DFT results

crystal  space group  case  method  remark  volume [Å³/atom]  experimental value
Pb2SeTe  P4/mmm  -0.75% uniaxial strain along [110]  DFT (PBE)  -  32.7  -
In2Ga2As3Sb  Pm  +1% biaxial strain in the (001) plane  PET-MAD-S 1.6 (machine-learned potential)  -  27.3  -
K2Zn3P2I2  Ima2  -  DFT (PBE)  -  30.3  -
orthorhombic palladium disulfide  -  -  rev-vdW-DF2  doubtful: it relaxed to a cell whose proportions differ from the given one's by over 8%  18.1  volume = 18.99 Å³/atom (diffraction)
CoGeRuSi  Pm  -  DFT (PBE)  -  13.5  -
SSeZn2  P3m1  +1% biaxial strain in the (0001) plane  DFT (PBE)  -  22.1  -
Co2Ho2Mg  Cmmm  -  DFT (PBE)  -  20.9  -
Ba2GaTe5Y  Cmc2_1  -  CHGNet 0.3.0+D3(BJ) (machine-learned potential)  -  34.0  volume = 34.73 Å³/atom (153 K, diffraction)
Hf3N4  I-43d  -  PET-OMAD-S (machine-learned potential)  -  15.0  -
Ge2SSe  R-3m  at 2 GPa  PBE+SOC  -  20.7  -
As3In6PSb2  Pmm2  -  PET-MAD-S 1.6+D3(BJ) (machine-learned potential)  -  29.5  -
Hf2Ti5IrSi8  Pm  -  DFT (PBEsol)  -  14.9  -
B3Ga2N6Sb  R3  at 3 GPa  rev-vdW-DF2  -  12.4  -
KO6ScZr2  Pmm2  at 12 GPa  vdW-DF2  -  13.7  -
Mn4GaAlB4  C2/m  -  DFT (PBE)  -  9.2  -
GaIn5N6  P3m1  -0.5% uniaxial strain along [0001]  DFT-LDA  -  14.6  -
Ga2GeSb2Te7  P3m1  -  rev-vdW-DF2  -  29.3  -
cubic strontium titanium trioxide  Pm-3m  +1.2% uniaxial strain along [110]  MACE-MPA-0 (machine-learned potential)  -  12.3  unstrained SrTiO3 (Pm-3m): volume = 11.91 Å³/atom (diffraction)
monoclinic lanthanum orthotantalate  P2_1/c  -0.5% uniaxial strain along [010]  r2SCAN meta-GGA  -  13.6  unstrained LaTaO4 (P21/c): volume = 13.58 Å³/atom (diffraction)
cubic perovskite monostrontium ruthenate  -  -  CHGNet 0.3.0 (machine-learned potential)  -  12.6  SrRuO3 (Pnma): volume = 12.08 Å³/atom (diffraction)
VNiCu  Imm2  -  DFT (PBE)  -  11.9  -
I6RbSn2Tl  P4/mmm  -  PBE+D3(BJ)  -  47.2  -
Cd2HgS4Zn  P3m1  P3m1 order with 20% unlike pairs  Stillinger-Weber (force field)  -  23.5  -
palladium diphosphide  C2/c  -  DFT (PBE)  -  17.2  -
4H-carborundum  -  started as P63mc  r2SCAN meta-GGA  -  10.3  SiC (R3m): volume = 10.33 Å³/atom (diffraction)
I4Sb  Imma  -  PBE+D3(BJ)  -  38.4  -
Li3S5SeV3  Cm  -0.75% biaxial strain in the (001) plane  DFT (PBEsol)  -  14.7  -
lanthanum copper oxyselenide  P4/nmm  -2.4% biaxial strain in the (001) plane  DFT (PBEsol)  -  17.1  unstrained LaCuOSe (P4/nmm): volume = 18.19 Å³/atom (diffraction)
S3Se5Sn4  P3m1  -  PBE+D3(BJ)  -  23.0  -
cadmium pyrovanadate  Fd-3m  -  PET-OMat-S+D3(BJ) (machine-learned potential)  -  11.5  Cd2V2O7 (P-1): volume = 12.79 Å³/atom (296 K, diffraction)
Re7W  Pmmm  +1.5% uniaxial strain along [100]  SevenNet-0 (machine-learned potential)  -  15.2  -
Mo3N4Ti  P-6m2  -  PET-MAD-S 1.6 (machine-learned potential)  -  9.9  -